GFN1-xTB (tight binding) predicts that fcc copper (under biaxial strain of -1% in the (001) plane) has a volume of 13.9 Å³ per atom. In experiments on unstrained Cu (Fm-3m), the volume is 11.81 Å³/atom (diffraction). MACE-MPA-0 (machine-learned potential) predicts that trigonal CrMo2WN4 (P3m1) (under biaxial strain of -1% in the (0001) plane) has a volume of 9.5 Å³ per atom.